Calculated properties

SiO2 (space group P6_222) was studied in GGA-PBE, where its mean high-frequency relative permittivity equals 2.358. Measurements on SiO2 (amorphous) find an electronic permittivity of 2.25. ordered CdSe0.5S0.5 (space group Pmn2_1) was studied in GGA-PBE (remark: doubtful), where its mean high-frequency relative permittivity equals 7.479 and its n_avg (long-wavelength limit, mean over directions) equals 2.735. As measured, CdSe0.5S0.5 (alloy, P63mc) has a refractive index of 2.35 (film, transmission). AlN (space group F-43m) (+2% uniaxial strain along [001]) was studied in GGA-PBEsol, where its mean high-frequency relative permittivity equals 4.656, its n_avg (long-wavelength limit, mean over directions) equals 2.158 and its ne − no equals -0.004. As measured, unstrained AlN (P63mc) has a refractive index of 2.15 (at 413.3 nm). As measured, unstrained AlN (zinc blende, F-43m) has an electronic permittivity of 4.2. Within GGA-PBEsol, MgHgS2 (space group P-4m2) (-3.6% biaxial strain in the (001) plane, other dimensions held) (remark: doubtful) is found to have a mean high-frequency relative permittivity of 6.298 and a n_avg (long-wavelength limit, mean over directions) of 2.510. ordered In0.5Al0.5N (space group P3m1) (biaxial ε∥ = +0.5%, (0001) plane) was studied in AM05 (remark: doubtful), where its mean high-frequency relative permittivity equals 6.502 and its n_avg (long-wavelength limit, mean over directions) equals 2.550. Within GGA-PBEsol, Ga2Te5 (space group I4/m) (remark: doubtful) is found to have a mean high-frequency relative permittivity of 17.41 and a n_avg (long-wavelength limit, mean over directions) of 4.172. Within GGA-PBEsol, ordered In0.5Ga0.25Al0.25N (space group I-4) (remark: doubtful) is found to have a mean high-frequency relative permittivity of 6.861 and a n_avg (long-wavelength limit, mean over directions) of 2.619. Within GGA-PBEsol, BiLiCs2Br6 (space group Fm-3m) (uniaxial strain ∥ [111]: +1%, transverse dimensions constant) is found to have a mean high-frequency relative permittivity of 3.970, a n_avg (long-wavelength limit, mean over directions) of 1.992 and a ne − no of -0.002. Within GGA-PBEsol, Zn2CdS2Se (space group I-4m2) (uniaxial strain ∥ [100]: +2%, transverse dimensions constant) (remark: doubtful) is found to have a mean high-frequency relative permittivity of 6.743 and a n_avg (long-wavelength limit, mean over directions) of 2.597. Within GGA-PBE, HgZn3S4 (space group P3m1) (-0.75% biaxial strain in the (0001) plane) (remark: doubtful) is found to have a mean high-frequency relative permittivity of 6.938 and a n_avg (long-wavelength limit, mean over directions) of 2.634. Within r²SCAN, luzonite Ga0.75Al0.25As (space group P-43m) (remark: doubtful) is found to have a mean high-frequency relative permittivity of 10.63. Within GGA-PBEsol, Na2PdC2 (space group P-3m1) (remark: doubtful) is found to have a mean high-frequency relative permittivity of 7.907 and a n_avg (long-wavelength limit, mean over directions) of 2.812. Within DFT-LDA, rock-salt CsF (space group Fm-3m) is found to have a mean high-frequency relative permittivity of 2.534, a n_avg (long-wavelength limit, mean over directions) of 1.592 and a ne − no of 0.000. As measured, it has an electronic permittivity of 2.17 (low temperature) and a refractive index of 1.48 (emission peak 390 nm). Within GGA-PBEsol, ordered Mg0.5Cd0.5Se0.5Te0.5 (space group P3m1) (remark: doubtful) is found to have a mean high-frequency relative permittivity of 6.691 and a n_avg (long-wavelength limit, mean over directions) of 2.587. Within GGA-PBE, Al2In3BN6 (space group P31m) (uniaxial strain ∥ [0001]: +1%, transverse dimensions constant) (remark: doubtful) is found to have a mean high-frequency relative permittivity of 7.695 and a n_avg (long-wavelength limit, mean over directions) of 2.774. Within GGA-PBE, rock-salt BaS is found to have a mean high-frequency relative permittivity of 4.757. In the lab, it shows an electronic permittivity of 4.64 (rock-salt). Within GGA-PBEsol, InGaN2 (space group R-3m) (remark: doubtful) is found to have a mean high-frequency relative permittivity of 9.680 and a n_avg (long-wavelength limit, mean over directions) of 3.111. wurtzite CdS was studied in GGA-PBEsol (remark: doubtful), where its mean high-frequency relative permittivity equals 6.285. In experiments on it, the electronic permittivity is 5.32. ordered Sc0.6Al0.2Ga0.2N (space group Imm2) (+2.25% biaxial strain in (010), no Poisson relaxation) was studied in GGA-PBE (remark: doubtful), where its mean high-frequency relative permittivity equals 9.218 and its n_avg (long-wavelength limit, mean over directions) equals 3.036. Within GGA-PBEsol, rock-salt BaO is found to have a mean high-frequency relative permittivity of 4.378, a n_avg (long-wavelength limit, mean over directions) of 2.092 and a ne − no of 0.000. Experimentally, BaO (Fm-3m) has an electronic permittivity of 4 (square of refractive index) and a refractive index of 1.98 (at 589 nm, made by fusion). Within GGA-PBEsol, Cu2S (space group R-3m) (remark: doubtful) is found to have a mean high-frequency relative permittivity of 10.84. Within r²SCAN, BAlN2 (space group P3m1) is found to have a mean high-frequency relative permittivity of 4.553, a n_avg (long-wavelength limit, mean over directions) of 2.134 and a ne − no of -0.007. ordered Hf0.5Zr0.5O2 (space group Pc) (biaxial ε∥ = +1%, (010) plane) was studied in r2SCAN+D3(BJ), where its mean high-frequency relative permittivity equals 4.681 and its n_avg (long-wavelength limit, mean over directions) equals 2.164. Within GGA-PBEsol, HT-CoLiO2 (uniaxial strain ∥ [0001]: +1.5%) (remark: doubtful) is found to have a mean high-frequency relative permittivity of 8.758 and a n_avg (long-wavelength limit, mean over directions) of 2.959.